Computed values

| crystal | symmetry | system | method | remark | E$_{vac}$ − E$_{CBM}$ [eV] | measured |
|---|---|---|---|---|---|---|
| 2H-SiC | P63mc | (10-10) surface, 8.0 Å film, hydrogen-capped | PBE | - | 1.99 | - |
| β-Si3N4 | P63/m | (0001) surface, 5.8 Å film | LDA | - | 4.04 | Si3N4 (amorphous): electron affinity 2 eV |
| zincblende BN | - | (110) slab, film 5.1 angstroms in thickness | vdW-DF-cx | - | 4.04 | BN (cubic, F-43m): electron affinity -0.3 eV |
| NaLaO$_{2}$ | I4$_{1}$/amd | (110) slab, film 6.8 angstroms in thickness | PBE | - | 1.73 | - |
| ordered Ba$_{0.5}$Ca$_{0.5}$F$_{2}$ | R-3m | (11-20) slab, film 6.2 angstroms in thickness | PBE0@PBE | - | 0.49 | - |
| ZnTe | P6422 | (10-10) surface, 13.5 Å film | PBEsol | - | 4.14 | ZnTe (F-43m): electron affinity 3.53 eV |
| ordered CdSe$_{0.5}$Te$_{0.5}$ | P3m1 | (11-20) slab, film 8.9 angstroms in thickness | r2SCAN | - | 3.93 | - |
| Si$_{3}$H | - | two-dimensional crystal, outermost H replaced by Br | HSE06@PBE | - | 4.14 | - |
| Ta$_{2}$O$_{5}$ | Cmmm | (010) slab, film 13.1 angstroms in thickness | PBE0@PBE | - | 3.80 | Ta2O5 (phase not stated): electron affinity 3.3 eV |
| YNbO$_{4}$ | P2$_{1}$ | (100) slab, film 15.6 angstroms in thickness | PBE0@PBE | - | 2.94 | - |
| AlN | P-6m2 | two-dimensional crystal, layer count 2 | PBE | doubtful | 3.02 | AlN (P63mc): electron affinity 1.9 eV |
| YSc$_{4}$N$_{5}$ | C2/m | (100) slab, film 9.4 angstroms in thickness | PBE | - | 3.13 | - |
| hexagonal GaP | - | (10-10) slab, film 13.5 angstroms in thickness | PBE | - | 3.86 | GaP (F-43m): electron affinity 3.8 eV |
| ordered Hf$_{0.5}$Zr$_{0.5}$O$_{2}$ | Cmmm | (100) slab, film 6.8 angstroms in thickness | AM05 | - | 3.19 | - |
| Li$_{2}$GaAlO$_{4}$ | C2/m | (010) slab, film 4.3 angstroms in thickness | PBE | - | 3.29 | - |
| ZrO2 | P42/nmc | (100) surface, 9.0 Å film | vdW-DF-cx | - | 2.24 | ZrO2 (phase not stated): electron affinity 2.4 eV |
| cubic K$_{3}$Sb | - | (110) slab, film 11.6 angstroms in thickness | LDA | - | 2.47 | K3Sb (cubic, Fm-3m): electron affinity 0.9 eV (p-type) |
| zincblende ZnS | - | (110) slab, film 7.6 angstroms in thickness | PBEsol | - | 3.57 | electron affinity 3.8 eV ((110) face, photoemission ionisation energy minus band gap) |
| ScInGa2O6 | P-3m1 | (10-10) surface, 11.5 Å film | PBEsol | - | 4.57 | - |
| Ga$_{2}$Al$_{3}$P$_{3}$As$_{2}$ | Cm | (010) slab, film 3.9 angstroms in thickness | PBEsol | - | 3.81 | - |
| ordered Cd$_{0.5}$Hg$_{0.5}$S | P3m1 | (11-20) slab, film 4.2 angstroms in thickness | PBE | - | 4.07 | - |
| ordered Ge$_{0.25}$Si$_{0.75}$ | C2/m | (100) slab, 18.9-Å-thick slab passivated with hydrogen | AM05 | - | 3.70 | - |
| ilmenite ZnSnO$_{3}$ | - | (0001) slab, film 19.1 angstroms in thickness | PBE | - | 5.28 | - |
| ordered Cd$_{0.75}$Zn$_{0.25}$Se | Cm | (010) slab, film 6.3 angstroms in thickness | PBEsol+D3(BJ) | - | 3.74 | - |